YAgOTe (P4/nmm, #129) by DFT-r2SCAN → bulk modulus B 77 GPa
SiBO2N (Ima2, #46) by r²SCAN, static, by perturbation theory → max. static d_eff (all polarizations parallel) 3.07 pm/V, static powder d_eff 1.67 pm/V
ZrTe2S (P21/m, #11), (001)-oriented surface by r²SCAN+D4 → surface energy σ 0.14 J m⁻²
Cs3CuZnTe2I2 (I-4m2, #119), (107)-oriented surface by DFT-r2SCAN → surface energy σ 0.16 J m⁻²
YBiAl2O6 (Pmc21, #26) by DFT-r2SCAN → modulus of rigidity (G) 114 GPa, Young's modulus E 287 GPa
ThSn2N (Cmcm, #63) by r²SCAN+rVV10 → total magnetic moment per atom 0.00 μ_B/atom
Ca2Al3Zr14N19 (P3m1, #156) by DFT-r2SCAN → bulk modulus B 228 GPa
w-BAs by DFT-HSE06 → computed minimum direct band gap 2.98 eV, computed E_gap with SO coupling 1.70 eV; vs experiment: BAs (F-43m): smallest direct gap 4.12 eV (298 K, ellipsometry); BAs (cubic (zinc blende), F-43m): band gap 1.82 eV (single crystal, 300 K, UV-visible absorption)
SrCaBr2F2 (P4mm) by r²SCAN+rVV10 → total magnetic moment per atom 0.00 μ_B/atom
Tm2O2(O2) (C2/m, #12) by DFT-r2SCAN (remark: 4f moments left out) → total magnetic moment per atom 0.00 μ_B/atom
ilmenite-type TiSnO3 (R-3, #148) by MS2 → computed energy band gap 1.49 eV; vs experiment: band gap 1.82 eV (powder, diffuse reflectance)
LaSeS (P21/c, #14), (012)-oriented surface by DFT-r2SCAN → surface energy σ 0.59 J m⁻²
BeGa2O4 (Pnma, #62) by DFT-HSE06 → computed energy band gap 4.75 eV
Tl2SnTe3 (Immm, #71) by r²SCAN+rVV10 → total magnetic moment per atom 0.00 μ_B/atom
Sc2TeS2 (Immm, #71), temperature: 300, bands: hse06, carriers: electrons, doping: 19 by r²SCAN's bands fitted to HSE06's (with spin-orbit coupling) → input bandgap (HSE06+SOC) 1.28 eV
Ni2GaAl2 (P3m1, #156) by DFT-r2SCAN → computed energy band gap 0.00 eV
K3Co4As4 (I-43m, #217), double counting: fixed, bands: r2scan, kelvin: 600, wavelength: 5000 by r²SCAN+DMFT at 600 K with no U on the anions and a fixed double counting → PM-phase bandgap Eg in the DMFT calculation of optical spectra 0.0 eV, DMFT-calculated reflectivity R at λ = 5000 nm 75 %, optical absorption coefficient α at λ = 5000 nm (DMFT) 17.5 per μm, DMFT optical conductivity integrated up to 0.5 eV, normalized to the band-structure value 103 %, solar-weighted absorptance of a smooth, flat surface from dynamical mean-field theory 45 %, visible light transmittance of a 10 nm metal film (DMFT) 41 %
K3TeSe2Cl (Amm2), (010) surface by r²SCAN+rVV10 → E_vac − E_VBM 3.94 eV
luzonite-type In0.25Ga0.75As, temperature: 300 by DFT-HSE06 → BTE-calculated κ_latt in the direction of easiest heat flow at 300 K (DFT-HSE06) 25.30 W/(m K), mean phonon thermal conductivity κph at 300 K for isotopically pure material (Boltzmann transport, HSE06) 25.54 W/(m K), four-phonon scattering fraction for heat-carrying phonons at 300 K (BTE, HSE06) 10.2 %, phonon mean free path at which the normalized cumulative κL reaches 0.5 (BTE with HSE06, T = 300 K) 273.8 nm, lattice thermal conductivity along the a axis at 300 K from the Boltzmann transport equation with HSE06 25.30 W/(m K), lattice thermal conductivity along the b axis at 300 K from the Boltzmann transport equation with HSE06 25.30 W/(m K)
Na5Ca4(AsO4)4F (I-4, #82) by DFT-r2SCAN → total magnetic moment per atom 0.00 μ_B/atom
CuPt-ordered In2AsP (R3m) by r²SCAN+rVV10 → ρ_calc 5.20 g cm⁻³, ΔE vs. competing phases 6 meV atom⁻¹, E_coh per atom 3.33 eV per atom
tetragonal PdBi2, spin-orbit: if heavy by the Boltzmann equation for a metal (on r²SCAN's electron-phonon coupling, with PBEsol's spin-orbit correction) → resistivity due to phonon scattering at 300 K, calculated with the r2SCAN functional and any correction for spin-orbit interaction 96.64 uOhm cm, phonon-limited electrical resistivity at 300 K in the lowest-resistivity direction 86.89 uOhm cm, ratio of the resistivity along the least conductive direction to that along the most conductive 1.43, electron mean free path λ at 300 K (r2SCAN, with any SOC correction) 1.8 nm, r2SCAN Drude scattering time τ of electrons at 300 K, including any SOC correction 2.2 fs, electrical resistivity of a square nanowire 8 nm wide at 300 K (r2SCAN, with any SOC correction) 93.0 uOhm cm
Bi3Pt3O11 (Pn-3, #201), (100)-oriented surface by DFT-r2SCAN → surface energy σ 1.21 J m⁻²
K4ZnGa12P10 (I-43m), temperature: 300 by DFT-r2SCAN → fractional four-phonon contribution to the inverse lifetime of heat-carrying phonons at 300 K from Boltzmann transport theory at the r2SCAN level 7.5 %